DFT results

According to HSE06, AgNaSe (space group F-43m, cubic) has a calculated Eg of 1.07 eV.
At the r²SCAN level, LiCuGa2Se4 (space group I-4) shows a volume of 22.4 Å^3/atom.
According to r2SCAN+rVV10, Mn3CdS4 (space group Pmn21, orthorhombic) has a heat of formation of -1.01 eV per atom.
At the GGA-PBE level, FeRb2Cl6 (space group I4/mmm, tetragonal) shows a heat of formation of -1.29 eV per atom.
According to r²SCAN, FeCo2S4 (space group Imma, orthorhombic) has a maximum local moment m_max of 3.40 μ_B, a magnetisation μ0M of 0.17 T, an abs((N_↑ − N_↓)/(N_↑ + N_↓)) at EF of 27 % and an energy by which FM order is favored over the best competing order of -51 meV per magnetic atom.
According to HSE06, Ho2B3F15 (space group C2, monoclinic) has a volume of 14.3 Å^3/atom.
According to r²SCAN, Y2AgKSe4 (space group Imma, orthorhombic) has a magnetization M of 0.00 μB per atom.
At the GGA-PBE level, Fe3LiAs2 (space group P4mm, tetragonal) shows a density ρ of 6.57 g/cm³, an E_compound − E_competing phases of 71 meV atom⁻¹, a cohesive energy per atom of 3.95 eV per atom and a total density of states (TDOS) at EF of 0.48 per eV per atom.
At the HSE06 level, MnPF6I (space group Imma, orthorhombic) shows a calculated smallest direct gap of 4.88 eV and a density ρ of 3.07 g/cm³.
According to r²SCAN, Na4SiO4 (space group Fddd) has a heat of formation of -2.25 eV per atom. In experiments on Na4SiO4 (P-1), the formation enthalpy is -2100 kJ/mol (298 K, Kubaschewski's thermochemical tables).
At the r2SCAN+U level, TiCoF6 (space group R-3, rhombohedral) shows a magnetization M of 0.00 μB per atom.
According to r²SCAN, Rb2TiO3 (space group Cmcm) has a magnetization M of 0.00 μB per atom.